Calculated properties

According to PET-OMat-S (machine-learned potential), Co8Ge (I4/mmm) has a compression modulus of 165 GPa. According to SevenNet-l3i5 (machine-learned potential), C2CaO6Sn (R-3, rhombohedral) (ε_biax = +3% in the (0001) plane) has a strain energy per atom of 7.291 meV per atom and a mean biaxial stress (tension positive) of 2.889 GPa. At the PBEsol level, Ba3Tb2O5Cl2 (I4/mmm) (+2.4% biaxial strain in the (110) plane) shows a cell length a of 4.427 Å, a c of 25.29 Å, a density of 5.905 g/cm^3, an average nearest-neighbor distance ⟨d_NN⟩ of 2.494 Å, a shortest Tb–neighbor distance in the first coordination shell of 2.152 Å and a longest Tb–X distance (X = first-shell neighbor) of 2.234 Å. In the lab, unstrained Ba3Tb2O5Cl2 (I4/mmm) shows a = 4.432, c = 24.765 Å (single crystal, 200 K, single-crystal X-ray diffraction). At the PET-OMat-S+D3(BJ) (machine-learned potential) level, CH3N3O2Se (P-1, triclinic) (under an applied pressure of 8 GPa) (remark: without LO-TO splitting) shows a maximum zone-center phonon frequency (no LO-TO splitting) of 3160 1/cm. At the PBEsol level, Ge4HfMn3Ti (Fmm2, orthorhombic) shows a D(E) averaged from about 0.2 eV below to about 0.2 eV above E_F of 0.485 states/eV per atom, a DOS spin polarization near E_F of 7.25 % and a maximum spin magnetic moment on a single atom of 1.961 μB. At the r²SCAN+SOC level, Ti4ZrSiN2 (P-6m2) shows a cell volume per atom of 13.6 Å³/atom. At the PBEsol level, Ca4ClPS2 (I4/mmm, tetragonal) shows a hole eff. mass (directional harmonic avg.) of 0.542 m0, a shear modulus (VRH average) of 35.97 GPa, a polycrystalline Young's modulus (Hill) of 87.96 GPa, an elastic modulus C11 of 129.0 GPa and an elastic modulus C12 of 20.55 GPa. According to r²SCAN+D3(BJ), CH6F6N3As (R-3m) (remark: doubtful) has a hole eff. mass (directional harmonic avg.) of 6.283 m0. According to WC, K2NbO6Ta (Cm, monoclinic) has an electron effective mass of 0.54 m0. At the PET-OMAD-S (machine-learned potential) level, Rh5RuTi2 (I4/mmm, tetragonal) shows a shear modulus (VRH average) of 127.3 GPa, a polycrystalline Young's modulus (Hill) of 324.2 GPa, an elastic modulus C11 of 439.8 GPa, an elastic modulus C12 of 94.57 GPa, an elastic modulus C13 of 180.2 GPa and an elastic modulus C33 of 354.1 GPa. According to PBEsol+DMFT, Cu2SiSe4 (I-42m) has a long-time d-shell moment in the paramagnet (maximum over sites) of 0.025 μB, a largest instantaneous d-shell moment m_inst of 0.434 μB and a mass enhancement factor of 1.010. According to PBEsol, Mo2SiSn (R3m, rhombohedral) has a cell volume per atom of 16.3 Å³/atom.